Calculated properties

Compound  Space group  Case  experiment  Theory  Remark  Result
La$_{2}$Ni$_{17}$  #166  -  -  PBEsol  -  ρ 8.935 g/cm^3; mean nearest-neighbor separation 2.418 Å; a-axis lattice constant 8.274 Å; cell length c 12.00 Å; d$_{avg}$ (Ni site to first-shell neighbours) 2.477 Å
C$_{6}$H$_{7}$IO$_{3}$  #1  -  -  LDA  -  calculated E$_{gap}$ 3.74 eV
CrRhNi$_{2}$  #22  -1.2% (001) biaxial strain  -  PBEsol  doubtful: it relaxed to a cell whose proportions differ from the given one's by over 8%  R(589 nm) 75.30 %; real part of the complex refractive index at 589 nm 3.650; optical constant k at λ = 589 nm 6.122; real part of the complex refractive index at 193 nm 0.890; optical constant k at λ = 193 nm 2.067
C$_{22}$H$_{18}$N$_{4}$O$_{6}$S$_{2}$  #14  uniaxial strain ε = +0.5% along [100]  -  LDA  -  hole effective mass (harmonic mean over directions) 5.234 m_0
Zr$_{2}$IrCo  #166  under +2.25% shear between [110] and [001]  -  PBEsol  -  average DOS within approximately ±0.4 eV of the Fermi level 0.758 states/eV per atom; maximum spin magnetic moment on a single atom 1.125 μB; strain energy 1.550 meV/atom; shear component of the stress tensor 1.289 GPa
Na$_{3}$GaI$_{4}$  #139  uniaxial strain ε = +1.5% along [110]  -  HSE06  -  volume per atom 35.2 Å^3/atom
HfN  P63/mmc  -2.25% uniaxial strain along [0001]  -  MS-PBEl  -  average DOS within approximately ±0.2 eV of the Fermi level 0.229 states/eV per atom; strain energy 10.32 meV/atom; uniaxial stress (tension positive) -12.64 GPa
SnGe$_{2}$SiO$_{8}$  #65  [010] axis strained by +1.6%, remaining dimensions unchanged  -  LDA  -  calculated E$_{gap}$ 1.69 eV
SrBi$_{2}$PbO$_{6}$  #146  -  -  r²SCAN  -  enthalpy of formation -1.59 eV atom⁻¹
Mn$_{2}$Fe$_{3}$Co$_{2}$  #8  -  -  MEAM (force field)  doubtful: this method may have relaxed the cell to another structure than the given one  bulk modulus K 158 GPa
mitrofanovite Pt$_{3}$Te$_{4}$  -  pressure: 0.5 GPa  Pt3Te4 (R-3m) at ambient pressure: volume 23.21 Å³/atom (diffraction)  MACE-MPA-0 (machine-learned potential)  -  volume per atom 24.8 Å^3/atom
C$_{12}$H$_{12}$N$_{2}$Te$_{2}$  #2  pressure: 2 GPa  -  r²SCAN  -  CBM effective mass 0.94 m_0
epsilon-indium(II) selenide  -  -  band gap 1.31 eV (4 K, near-band-edge photoluminescence peak)  LDA  -  calculated minimum direct energy gap 0.174 eV
YNiAu$_{4}$  #216  -  -  SevenNet-l3i5 (machine-learned potential)  -  enthalpy of formation -0.20 eV atom⁻¹
Ta$_{2}$Ir  #139  -  -  r²SCAN  -  average DOS within approximately ±0.2 eV of the Fermi level 0.936 states/eV per atom; Fermi velocity averaged over the Fermi surface 3.723 10⁵ m/s; VRH shear modulus G 46.52 GPa; VRH-averaged elastic modulus E 131.6 GPa; elastic stiffness c11 354.1 GPa; elastic stiffness c12 193.2 GPa
Rb$_{2}$VSeCl$_{5}$  #107  -  -  vdW-DF3-opt1  -  enthalpy of formation -1.58 eV atom⁻¹
ordered Nb$_{3}$Mo$_{0.25}$W$_{0.75}$  #139  +1% (001) biaxial strain  -  r²SCAN  -  volume per atom 17.5 Å^3/atom
Mg$_{3}$CdPbSeTe$_{4}$  #8  keeping the Mg$_{3}$CdHgSeTe$_{4}$ lattice  -  PBEsol  -  mean nearest-neighbor separation 2.684 Å; Pb-site bond length averaged over the 4 nearest neighbours 2.969 Å
IrCu3Al3  R3m  -  -  PET-MAD-S 1.6 (machine-learned potential)  -  elastic stiffness c44 63.25 GPa; Poisson's ratio ν$_{H}$ in the Hill approximation 0.283; aggregate compressional wave velocity V$_{P}$ 5.204 km/s; shear sound speed (polycrystalline) 2.865 km/s; Debye temperature derived from elastic moduli 397.8 K
Mg$_{6}$Pd$_{8}$SbAs  #10  +0.5% (001) biaxial strain  -  r²SCAN  -  a-axis lattice constant 7.807 Å; length of lattice vector b 4.511 Å; cell length c 7.769 Å; ρ 7.703 g/cm^3; mean nearest-neighbor separation 2.710 Å; shortest center-to-vertex distance in the As coordination polyhedron 2.677 Å
Y$_{4}$Hf$_{3}$Ge$_{3}$O$_{18}$  #8  -  -  PBEsol  -  calculated E$_{gap}$ 3.66 eV
Nb3MoC4  I4/mmm  on the lattice of Zr3MoC4  -  PET-MAD-S 1.6 (machine-learned potential)  -  elastic stiffness c44 107.5 GPa; Poisson's ratio ν$_{H}$ in the Hill approximation 0.256; aggregate compressional wave velocity V$_{P}$ 7.314 km/s; shear sound speed (polycrystalline) 4.187 km/s; Debye temperature derived from elastic moduli 600.7 K
Sr$_{2}$HfTiO$_{6}$  #87  under +3% shear between [001] and [110]  -  SG4  doubtful  hole effective mass (harmonic mean over directions) 1.721 m_0
IrPd$_{2}$NiSi$_{4}$  #6  -  -  r²SCAN  -  Ir-site bond length averaged over the 6 nearest neighbours 2.457 Å
Pd$_{2}$TeSeO$_{6}$  #8  uniaxial strain ε = +2% along [010]  -  rVV10  -  a-axis lattice constant 7.959 Å; length of lattice vector b 7.258 Å; cell length c 6.481 Å; ρ 5.607 g/cm^3; mean nearest-neighbor separation 1.882 Å; shortest center-to-vertex distance in the Se coordination polyhedron 1.738 Å
lutetium sesquioxide  #63  -  Lu2O3 (cubic, Ia-3): band gap 5.8 eV  PBEsol  -  calculated E$_{gap}$ 2.36 eV
B1 common salt  -  -  NaCl (Fm-3m): highest zone-centre phonon 164 cm⁻¹ (film, far-infrared transmission)  PBEsol  without LO-TO splitting  ω$_{max}$(Γ) 169 cm-1
Li$_{2}$CuSbS$_{4}$  #7  +2% (001) biaxial strain  -  HSE06  -  onset of the high-absorption region (α ≥ 10/μm) 2.413 eV; R(589 nm) 23.03 %; real part of the complex refractive index at 589 nm 2.845; optical constant k at λ = 589 nm 0.026; real part of the complex refractive index at 193 nm 2.585; optical constant k at λ = 193 nm 0.653
L21 MnPd$_{2}$In  -  -  -  HISS  -  net spin moment 1.19 μB per atom
InVF$_{6}$  #225  keeping the LuVF$_{6}$ lattice  -  PBEsol  -  calculated E$_{gap}$ 0.00 eV
V$_{2}$CrIr$_{9}$  #123  -  -  PBEsol  -  volume per atom 13.6 Å^3/atom
C$_{16}$H$_{4}$Cl$_{4}$N$_{4}$  #2  +1% (001) biaxial strain  -  HSE06+D3(BJ)  doubtful  hole effective mass (harmonic mean over directions) 1.487 m_0